First-principles data

As measured, CCl3F3Si (C2/m) at ambient pressure has a volume of 21.24 Å³/atom (diffraction). According to r2SCAN+D4, CCl$_{3}$F$_{3}$Si [C2/m] (under 2 GPa) has a mean atomic volume of 18.0 Å^3/atom.

At the DFT-PBEsol level, the Mn-Ir-Zn compound MnIrZn$_{4}$ [C2/m] shows a bulk elastic modulus of 153 GPa.

According to PBEsol+U, ordered Zn$_{0.75}$Hg$_{0.25}$S$_{0.75}$Se$_{0.25}$ [Amm2] has a harmonic mean of the directional hole effective masses of 0.284 m_e.

According to DFT-HSE06, iron gallium carbide (Fe$_{2}$GaC) [P-6m2] (-1% isotropic strain within the (10-10) plane) has a mean density of states in a window of roughly ±0.4 eV centred on E$_{F}$ of 0.252 states/eV per atom and a maximum local spin moment of 1.942 μB.

According to PBEsol+D3, MgSbS$_{2}$I [C2/m] has a harmonic mean of the directional hole effective masses of 0.660 m_e.

According to DFT-r2SCAN, ordered Sn$_{0.25}$Si$_{0.75}$O$_{2}$ [Immm] (ε_[100] = -0.75%, uniaxial) has a harmonic mean of the directional hole effective masses of 1.359 m_e, a strain energy E$_{s}$ of 0.903 meV atom⁻¹ and a uniaxial stress (tension positive) of -4.155 GPa.

According to MS0, gold nickel fluoride (AuNiF$_{6}$) [P3] has a total magnetic moment per atom of 0.16 μB/atom.

At the DFT-r2SCAN level, HgMg3Se3Te [P3m1] shows a formation energy per atom of -1.10 eV/atom.

According to DFT (LDA), cesium mercury tin sulfide (Cs$_{2}$HgSnS$_{4}$) [C2] has a harmonic mean of the directional hole effective masses of 2.219 m_e.

According to DFT-r2SCAN, NiW [Pm-3m] (remark: without LO-TO splitting) has a maximum zone-center phonon frequency (no LO-TO splitting) of 34 cm⁻¹.

At the DFT-PBEsol level, GaAlCu$_{3}$NiHf$_{2}$ [P3m1] (under 7.5 GPa) shows a mean density of states in a window of roughly ±0.4 eV centred on E$_{F}$ of 0.416 states/eV per atom.

At the rVV10 level, C$_{10}$H$_{10}$O$_{4}$Te$_{2}$ [P-1] shows a lowest zone-center optical phonon frequency (negative if imaginary) of 52.24 cm⁻¹.

At the DFT-r2SCAN level, NbCo4Al3 [I4/mmm] (+1% biaxial strain in the (001) plane) shows a mean density of states in a window of roughly ±0.2 eV centred on E$_{F}$ of 0.307 states/eV per atom, a spin polarization ratio near the Fermi energy of 45.99 %, a maximum local spin moment of 0.766 μB, a strain energy E$_{s}$ of 2.411 meV atom⁻¹ and a mean in-plane stress (negative in compression) of 3.303 GPa.

At the TM level, SnHf$_{3}$S$_{5}$Se$_{3}$ [P3m1] shows a m$_{e}$* of 0.54 m_e.

At the PBEsol+DMFT level, La4PdPt3Si4 [P1] (P1 order) shows a max. long-lived d moment (PM state) of 0.005 μB, a max. instantaneous d moment of 0.741 μB and a quasiparticle mass renormalisation of 1.001.

According to DFT-HSE06, the Ta-Nb-Mo compound TaNb$_{2}$Mo$_{8}$ [C2/m] (+2% isotropic strain within the (001) plane) has a mean density of states in a window of roughly ±0.4 eV centred on E$_{F}$ of 0.412 states/eV per atom, a strain energy E$_{s}$ of 14.19 meV atom⁻¹ and a mean in-plane stress (negative in compression) of 7.232 GPa.

According to r2SCAN+rVV10, C10H6Se2 [P-1] (at 0.5 GPa) has a harmonic mean of the directional hole effective masses of 1.811 m_e.

According to DFT-HSE06, HgCd$_{5}$S$_{5}$Te [P3m1] has a theoretical band gap of 0.40 eV.

At the PET-OMat-S (machine-learned potential) level, Co6Al5Ga3 [Pm] (Pm order with 58% unlike pairs) shows a formation energy per atom of -0.41 eV/atom.

At the DFT-r2SCAN level, cobalt nickel phosphide (CoNiP) [P4/nmm] (+1.5% isotropic strain within the (100) plane) shows a strain energy E$_{s}$ of 5.167 meV atom⁻¹ and a mean in-plane stress (negative in compression) of 5.266 GPa.

At the DFT-PBEsol level, the Ru-Ni-Al compound Ru$_{2}$NiAl$_{2}$ [I4mm] shows a mean atomic volume of 12.7 Å^3/atom.

According to PET-MAD-S 1.6 (machine-learned potential), Mo4GaGeC2 [P-6m2] has a formation energy per atom of -0.13 eV/atom.

At the r2SCAN+D3(BJ) level, CuAgSbO3 [Pc] (remark: doubtful) shows a harmonic mean of the directional hole effective masses of 4.139 m_e.

According to DFT-r2SCAN, 4H-GeC [P6$_{3}$mc] (ε_[0001] = -4.5%, uniaxial) has an avg. transverse strain ε$_{T}$ of 0.527 %.

Measurements on WS2 (P63/mmc) find a band gap of 1.3 eV (approximate). At the DFT-HSE06 level, tungstenite (WS$_{2}$) [P6$_{3}$/mmc] shows a theoretical band gap of 1.60 eV.

At the DFT-HSE06 level, ordered TaW$_{0.8}$Mo$_{0.2}$ [P4/mmm] (ε_[110] = -3%, uniaxial) shows a mean density of states in a window of roughly ±0.2 eV centred on E$_{F}$ of 0.558 states/eV per atom and a uniaxial stress (tension positive) of -6.590 GPa.

According to DFT-PBEsol, the Y-Cu-Au-Al compound Y$_{6}$CuAuAl$_{4}$ [I4/mmm] (using the Sc$_{6}$CuAuAl$_{4}$ cell parameters) has a mean density of states in a window of roughly ±0.4 eV centred on E$_{F}$ of 0.589 states/eV per atom, a Voigt–Reuss–Hill shear modulus of 46.18 GPa, a Hill Young's modulus E$_{H}$ of 124.8 GPa, an elastic modulus C$_{11}$ of 235.0 GPa, an elastic modulus C$_{12}$ of 58.56 GPa and an elastic modulus C$_{13}$ of 130.4 GPa.

At the optB88-vdW level, TiHf$_{2}$SiO$_{8}$ [P2/m] (under 6 GPa) (remark: doubtful) shows a m$_{e}$* of 1.28 m_e.

According to DFT-r2SCAN, ordered Sr$_{0.5}$Ca$_{0.5}$PdO$_{3}$ [Amm2] has a m$_{e}$* of 1.17 m_e.

At the OFR2 level, MnS$_{6}$F$_{2}$ [C2/m] (-3.6% (010) biaxial strain, out-of-plane dimension fixed) shows a maximum local spin moment of 4.465 μB.

At the DFT-r2SCAN level, cadmium tin oxide (Cd$_{2}$Sn$_{3}$O$_{8}$) [C2/m] shows a mean atomic volume of 13.7 Å^3/atom.

As measured, unstrained TaB (Cmcm) has a bulk modulus of 302 GPa (compression measurement). At the DFT-PBEsol level, TaB [Fm-3m] (on the lattice of TaC) shows a bulk elastic modulus of 365 GPa.